First-principles data

Crystal, Symmetry, System, Theory, Remark, Result, measured
Y2Sc2GaN5, R3m, -, HSE06 hybrid DFT, -, computed largest eigenvalue gap in the neighborhood of the Fermi level 1.340 eV; computed gap between the highest occupied and lowest unoccupied levels 1.340 eV, -
InAl3As2Sb2, R3m, -, DD-r²SCANH, -, computed largest eigenvalue gap in the neighborhood of the Fermi level 1.250 eV; computed gap between the highest occupied and lowest unoccupied levels 1.250 eV, -
MgNb2O6, #14, "neutral oxygen self-interstitial (O_i), 36-atom cell", r2SCAN meta-GGA, -, computed largest eigenvalue gap in the neighborhood of the Fermi level 2.839 eV; computed gap between the highest occupied and lowest unoccupied levels 2.839 eV, "undoped MgNb2O6 (Pbcn): optical gap 4.2 eV (single crystal, 15 K, optical absorption edge)"
ordered In0.5Ga0.25Al0.25P, #121, "zinc on the aluminum site (Zn_Al), 1 in 4", HSE06 hybrid DFT, -, computed largest eigenvalue gap in the neighborhood of the Fermi level 2.073 eV; computed gap between the highest occupied and lowest unoccupied levels 0.000 eV, "undoped In0.5Ga0.25Al0.25P (alloy, F-43m): band gap 2.25 eV (disordered alloy, at direct-indirect crossover composition)"
ordered Mg0.625Zn0.375O, #156, "calcium on the magnesium site (Ca_Mg) (site 1 of 5), 1 in 15", DFT (PBEsol), -, computed largest eigenvalue gap in the neighborhood of the Fermi level 1.703 eV; computed gap between the highest occupied and lowest unoccupied levels 1.703 eV, -
In3Ga2Al3P8, Cm, -, HLE17, -, computed largest eigenvalue gap in the neighborhood of the Fermi level 1.826 eV; computed gap between the highest occupied and lowest unoccupied levels 1.826 eV, -
Cd3SeTe2, #115, -, WC, -, computed largest eigenvalue gap in the neighborhood of the Fermi level 0.474 eV; computed gap between the highest occupied and lowest unoccupied levels 0.474 eV, -
BaHgSe2, #26, "chlorine on the selenium site (Cl_Se) (site 4 of 4), 1 in 16", HSE06 hybrid DFT, -, computed largest eigenvalue gap in the neighborhood of the Fermi level 0.492 eV; computed gap between the highest occupied and lowest unoccupied levels 0.000 eV, undoped BaHgSe2 (Pmc21): band gap 1.56 eV (optical diffuse reflectance spectroscopy)
Pb6S2SeTe3, #5, -, mTASK, -, computed largest eigenvalue gap in the neighborhood of the Fermi level 1.528 eV; computed gap between the highest occupied and lowest unoccupied levels 1.528 eV, -
Al2GeSiO7, #9, "neutral germanium on the silicon site (Ge_Si), 44-atom cell", DD-r²SCANH, -, computed largest eigenvalue gap in the neighborhood of the Fermi level 8.412 eV; computed gap between the highest occupied and lowest unoccupied levels 8.412 eV, -
HfSn4S2Se8, #156, "phosphorus on the sulfur site (P_S) (site 2 of 2), 12.5% P", CAM-B3LYP, doubtful, computed largest eigenvalue gap in the neighborhood of the Fermi level 2.483 eV, -
ordered GaP0.875As0.125, #146, -, HISS, -, computed largest eigenvalue gap in the neighborhood of the Fermi level 0.964 eV; computed gap between the highest occupied and lowest unoccupied levels 0.964 eV, -
Cs2NaVF6, #166, "neutral missing cesium atom (Va_Cs) (site 1 of 2), 40-atom cell", LC-ωPBE, doubtful, computed largest eigenvalue gap in the neighborhood of the Fermi level 4.757 eV, -
karrooite (MgTi2O5), Cmcm, "Ta substituting for Mg, 1 in 6", DFT (PBEsol), -, computed largest eigenvalue gap in the neighborhood of the Fermi level 3.130 eV; computed gap between the highest occupied and lowest unoccupied levels 0.000 eV, undoped MgTi2O5 (Cmcm): band gap 3.6 eV (298 K)
SrCaNI, #160, "neutral missing strontium atom (v_Sr), 28-atom cell", SOGGA, -, computed largest eigenvalue gap in the neighborhood of the Fermi level 1.927 eV; computed gap between the highest occupied and lowest unoccupied levels 0.179 eV, -
BaIn2Te4, #66, "iodine on the tellurium site (I_Te) (site 1 of 2), 1 in 16", HSE06 hybrid DFT, -, computed largest eigenvalue gap in the neighborhood of the Fermi level 1.504 eV; computed gap between the highest occupied and lowest unoccupied levels 0.000 eV, -
BaAgF5, P-1, "neutral F vacancy (site 2 of 5), 28-atom cell", rMS-RPBEl, -, computed largest eigenvalue gap in the neighborhood of the Fermi level 3.901 eV; computed gap between the highest occupied and lowest unoccupied levels 0.803 eV, -
Cd6S4SeTe, #146, "mercury on the cadmium site (Hg_Cd) (next to 3 S and 1 Se), 1 in 12", DFT (PBEsol), -, computed largest eigenvalue gap in the neighborhood of the Fermi level 0.516 eV; computed gap between the highest occupied and lowest unoccupied levels 0.516 eV, -
Li5HF4, #166, "zinc on the lithium site (Zn_Li) (site 2 of 3), 1 in 20", HSE06 hybrid DFT, -, computed largest eigenvalue gap in the neighborhood of the Fermi level 3.076 eV; computed gap between the highest occupied and lowest unoccupied levels 1.313 eV; M_tot per cell 1 μ_B; largest atomic spin magnetic moment 0.274 μ_B, -
Mg4CdZnS6, P2/m, "Ag substituting for Cd, 1 in 4", HSE06 hybrid DFT, -, computed largest eigenvalue gap in the neighborhood of the Fermi level 1.347 eV; computed gap between the highest occupied and lowest unoccupied levels 0.608 eV; M_tot per cell 1 μ_B; largest atomic spin magnetic moment 0.267 μ_B, -
K2AuAsS4, #11, -, TASK, -, computed largest eigenvalue gap in the neighborhood of the Fermi level 1.744 eV; computed gap between the highest occupied and lowest unoccupied levels 1.744 eV, -
Ag2In2SiSe6, Cc, "neutral Se vacancy (site 4 of 6), 44-atom cell", DFT-LDA, -, computed largest eigenvalue gap in the neighborhood of the Fermi level 0.539 eV; computed gap between the highest occupied and lowest unoccupied levels 0.539 eV, "undoped Ag2In2SiSe6 (Cc): optical gap 1.68 eV (single crystal, 300 K, at fixed absorption level 300 cm-1, optical transmission)"
Ba2LuTaO6, Fm-3m, "La substituting for Ba, 1 in 8", r2SCAN meta-GGA, -, computed largest eigenvalue gap in the neighborhood of the Fermi level 3.924 eV; computed gap between the highest occupied and lowest unoccupied levels 0.000 eV, -
MgZn2S3, P31m, "neutral S-on-Zn antisite (site 2 of 2), 36-atom cell", DFT (PBEsol), -, computed largest eigenvalue gap in the neighborhood of the Fermi level 1.426 eV; computed gap between the highest occupied and lowest unoccupied levels 1.426 eV, -
CsIO3, Pmn21, "Ti substituting for I, 1 in 6", HISS, -, computed largest eigenvalue gap in the neighborhood of the Fermi level 3.930 eV; computed gap between the highest occupied and lowest unoccupied levels 3.930 eV; M_tot per cell 1 μ_B; largest atomic spin magnetic moment 0.817 μ_B, undoped CsIO3 (R3m): band gap 4.2 eV (powder)
BaLa2O4, Fd-3m, "Sr substituting for Ba, 1 in 4", DD-r²SCANH, -, computed largest eigenvalue gap in the neighborhood of the Fermi level 6.043 eV; computed gap between the highest occupied and lowest unoccupied levels 6.043 eV, -
NaInTiF6, #149, "neutral fluorine self-interstitial (F_i), 27-atom cell", DFT (PBEsol), -, computed largest eigenvalue gap in the neighborhood of the Fermi level 1.940 eV; computed gap between the highest occupied and lowest unoccupied levels 0.674 eV, -
Pb6SSeTe4, #1, "neutral sulfur self-interstitial (S_i), 36-atom cell", DFT-LDA, -, computed largest eigenvalue gap in the neighborhood of the Fermi level 0.352 eV; computed gap between the highest occupied and lowest unoccupied levels 0.352 eV, -
Zr3Ge2SiN8, Imm2, "In substituting for Zr (6-fold site), 1 in 6", HSE06 hybrid DFT, doubtful, computed largest eigenvalue gap in the neighborhood of the Fermi level 1.404 eV; M_tot per cell 0.500 μ_B; largest atomic spin magnetic moment 0.121 μ_B, -
ordered In0.375Ga0.25Al0.375As, #8, "sulfur on the arsenic site (S_As) (site 4 of 8), 1 in 24", HSE06 hybrid DFT, -, computed largest eigenvalue gap in the neighborhood of the Fermi level 0.383 eV; computed gap between the highest occupied and lowest unoccupied levels 0.000 eV, -
Sr2OI2, #72, "tellurium on the iodine site (Te_I), 1 in 12", DFT (PBEsol), -, computed largest eigenvalue gap in the neighborhood of the Fermi level 2.218 eV; computed gap between the highest occupied and lowest unoccupied levels 0.413 eV, -
NaInP, #12, "neutral missing sodium atom (v_Na), 36-atom cell", HSE06 hybrid DFT, -, computed largest eigenvalue gap in the neighborhood of the Fermi level 0.910 eV; computed gap between the highest occupied and lowest unoccupied levels 0.000 eV, -